First-principles data

According to hybrid DFT (HSE06), indium monotelluride (101) [I4/mcm] (film thickness 10.8 Å) (remark: doubtful: the gap is so narrow that the bands may be crossed or inverted) has a calculated energy gap of 0.14 eV. As measured, bulk InTe (I4/mcm) has a band gap of 0.22 eV (polycrystal, optical absorption).
According to DFT (PBEsol), Au5Ag2Al (100) [Pbam] (film thickness 5.6 Å) has an average nearest-neighbor distance ⟨dNN⟩ of 2.634 Å, a film thickness (nucleus to nucleus) of 4.366 Å and a shortest nearest-neighbor distance of 2.535 Å.
According to r²SCAN-L, the Ga_i⁰ defect in MgGa3 [Pm-3m] (32-atom supercell, Ga-rich conditions) (remark: doubtful: it includes the strain energy of another functional's geometry) has an energy of formation of 0.86 eV.
At the hybrid DFT (HSE06) level, Sc2SbAsO6 [Pm] shows a calculated energy gap of 5.01 eV.
At the rMS-RPBEl level, P substituting for O (site 2 of 3) in BaSn2O3 [Pca21] (1 in 12) (remark: doubtful: it includes the strain energy of another functional's geometry) shows a substitution energy E_sub of 3.71 eV.
At the DSH level, the As_S defect in SrCuSF [P4/nmm] (site fraction 1/8) (remark: doubtful) shows a net magnetic moment of the simulation cell (spin only) of 1 μ_B.
At the rSCAN level, arsenopyrite-type rhodium diphosphide (100) [P21/c] (film thickness 10.6 Å) shows an IP of 5.45 eV.
According to DFT (PBEsol), the Va_Ga⁰ defect (site 5 of 8) in a sheet of Ga4Te2SeS (supercell size: 32 atoms) (remark: doubtful) has an IP of 5.32 eV.
According to MS1, a 2D slab of gallium(II) sulfide [C2/m] (1L) has a conduction band minimum below the vacuum level of 3.23 eV.
At the OFR2 level, L12 Pt3Ag [Pm-3m] shows a D(E) averaged from about 0.4 eV below to about 0.4 eV above EF of 0.889 states/eV per atom.
At the DFT (r2SCAN) level, TaNbCo3Al3 [P4mm] (remark: doubtful: a missing or small moment may come from starting with too little spin, or none) shows a D(E) averaged from about 0.4 eV below to about 0.4 eV above EF of 0.774 states/eV per atom.
According to DFT (r2SCAN), the Va_As⁰ defect (next to 3 Au and 6 Ca) in CaAuAs [P31m] (supercell size: 27 atoms) has a calculated electronic gap between occupied and empty levels of 0.000 eV.
At the hybrid DFT (HSE06) level, CaNi4Sb2 (001) [P42/mnm] (film thickness 9.8 Å) shows a calculated energy gap of 0.00 eV.
At the SevenNet-l3i5 (machine-learned potential) level, the Va_V⁰ defect (next to 4 Al and 10 V) in V3Al [Cmmm] (36-atom supercell, Al-rich conditions) shows an energy of formation of 1.99 eV.
At the HSE03 level, ramsdellite-type titanium dioxide shows a calculated energy gap of 3.79 eV. As measured, TiO2 (phase not stated) has a band gap of 3.2 eV.
At the DFT (PBEsol) level, the Be_Si defect in B20 cobalt monosilicide [P213] (6.25% Be-doped) (remark: doubtful: the moment doesn't fit the electron count, so bands are partly filled on this k-mesh) shows a net magnetic moment of the simulation cell (spin only) of 1.395 μ_B and a highest spin magnetic moment among all atomic sites of 0.147 μ_B.